Simulation summary

tetragonal CsInO<sub>2</sub> (I-42d, No. 122); r2SCAN+rVV10; crystal density 5.66 g/cm^3; signed distance to the hull of all other phases (positive above) 14 meV atom⁻¹; cohesive energy E<sub>c</sub> 4.01 eV per atom
monoclinic Mo<sub>7</sub>Si<sub>3</sub> (P2/m, No. 10), no spin; DFT (r2SCAN); crystal density 8.63 g/cm^3; cohesive energy E<sub>c</sub> 5.59 eV per atom; DOS at the Fermi level 0.536 per eV per atom
(331) cubic Au<sub>2</sub>AgPb surface (Fm-3m, No. 225); r2SCAN+rVV10; workfunction 4.5 eV
monoclinic Mn<sub>2</sub>GeSi (P2<sub>1</sub>, No. 4); DFT (r2SCAN); cell volume per atom 13 Å^3/atom
CsZn₄Fe₅S₁₂ (P1); DFT (r2SCAN); incompressibility 39 GPa
BiNiO3 (R3), start: r²SCAN; G₀W₀@r2SCAN; G0W0 quasiparticle band gap (r2SCAN starting point) 1.34 eV; spin-conserving E<sub>g</sub>^dir (G0W0/r²SCAN) 1.62 eV; CBM exchange splitting ΔE<sub>ex</sub> (G₀W₀/r²SCAN) 0.00 eV; valence band edge spin splitting (G0W0 on r2SCAN) 0.00 eV; vs measured: BiNiO3 (triclinic distorted perovskite, P-1): band gap 1.1 eV (powder, soft X-ray emission and absorption)
cubic barium sulphate (P-43m, No. 215); DFT (r2SCAN); net magnetic moment μ 0.0 μB/atom
tetragonal CeCoB<sub>4</sub> (P4/mmm, No. 123); DFT (r2SCAN); maximum local magnetic moment 0.39 Bohr magnetons; saturation magnetic polarisation J<sub>s</sub> 0.09 T; spin polarization ratio at the Fermi energy (absolute value) 10 %; FM stabilisation energy against the most favourable competing order 5 meV per magnetic atom